Simulation summary

formula & symmetry & functional & cell volume per atom [Å^3/atom] & experimental value \\
\hline
HgV$_2$O$_6$ & C2/m & DFT-PBEsol & 14.1 & HgV2O6 (Pbca): volume = 11.69 Å³/atom (293 K, diffraction) \\
La$_3$TeS$_2$ & P-3m1 & r²SCAN+SOC & 28.2 & - \\
γ-Ge3N4 & Fd-3m & r²SCAN+D3(BJ)-ATM & 9.8 & - \\
In2Al5P3As4 & R3m & r²SCAN50 & 22.8 & - \\